Simulation summary

Task: estimate the DFT (PBE) result for TiZrGe₂O₈ (I4̄m2).
Answer: volume 11.5 Å³ per atom

Task: estimate the rigid-ion Morse (force field) result for Ba₂SrTi₃O₉ (barium strontium titanium oxide) (Cmmm) (-2.4% uniaxial strain parallel to [100]).
Answer: volume 12.4 Å³ per atom

Q: What does DFT (PBEsol) give for SrCuNiAs₂ (strontium copper nickel arsenide) (I4̄m2) (-1.5% uniaxial strain parallel to [100])?
A: The volume is 17.5 Å³ per atom.

Task: estimate the DFT-LDA result for Ba₂TiSnO₆ (barium titanium tin oxide) (Fm3̄m).
Answer: volume 13.0 Å³ per atom

Q: What does PET-OMat-S (machine-learned potential) give for HfZr2N3 (Immm)?
A: The volume is 12.0 Å³ per atom.

Task: estimate the PET-OMAD-S (machine-learned potential) result for Mg₂HfTiO₆ (magnesium hafnium titanium oxide) (Fm3̄m).
Answer: volume 12.0 Å³ per atom

Task: estimate the PET-OMat-S (machine-learned potential) result for zinc-blende SnC (F-43m).
Answer: volume 16.4 Å³ per atom

Q: What does DFT (PBE) give for TaNbP₂ (tantalum niobium phosphide) (Imm2)?
A: The volume is 16.0 Å³ per atom.

Q: What does LAK give for LiAlH4 (I41/a)?
A: The volume is 9.4 Å³ per atom.
Experimentally, LiAlH4 (P21/c) has a volume of 11.47 Å³/atom (diffraction).

Q: What does PET-OMat-S+D3(BJ) (machine-learned potential) give for HgSCl (P2₁/m)?
A: The volume is 25.2 Å³ per atom.

Task: estimate the SCAN result for LaYO₃ (lanthanum yttrium oxide) (P3m1).
Answer: volume 14.9 Å³ per atom

Task: estimate the PBEsol+D3(BJ) result for BaCdC₂O₆ (R3̄m).
Answer: volume 13.3 Å³ per atom